How well do first-principles methods describe KNaSiF6 (Pnma)?

Volume: calculated: r2SCAN+rVV10 13.01 Å³/atom; r2SCAN meta-GGA 13.45 Å³/atom | lab: 13.94 Å³/atom (diffraction)